Simulation summary

According to MACE-MPA-0 (machine-learned potential), LiNbO3-type MgTiO3 (R3c) has a volume of 11 Å³ per atom. Experiment gives MgTiO3 (R-3) a volume of 10.25 Å³/atom (diffraction).
According to PBEsol, HfSiC2 (#160) (under uniaxial strain of +1.5% in the [1-100] direction) has a calculated smallest direct gap of 1.224 eV.
At the optB88-vdW level, PbGe4Se3Te2 (#160) ((0001) biaxial strain, ε = +2.4%) shows an energy relative to the unstrained cell of 7.209 meV/atom and a mean in-plane stress, positive in tension of 1.700 GPa.
At the PBE level, Ga3Ge2 (#127) (lattice fixed to that of Hf3Ge2) (remark: doubtful) shows a density of states within about 0.2 eV of the Fermi level of 0.486 states/eV per atom.
At the PBEsol level, BiCuSeO (#129) (under 2.5 GPa pressure) shows a calculated band gap of 0.3 eV. Experiment gives BiCuSeO (P4/nmm) an optical gap of 0.8 eV (at room temperature, by diffuse reflectance, on a powder).
At the PBE+U level, CuMnVO4 (#63) shows a volume of 12 Å³ per atom. When it is measured, the volume is 11.67 Å³/atom (293 K, diffraction).
According to PBE, ScPb2SbO6 (Fm-3m) (+1.5% biaxial strain in the (001) plane) has a calculated band gap of 2.5 eV.
According to PBE+D3(BJ), YTaCl8 (#3) has a formation energy of -1.8 eV per atom.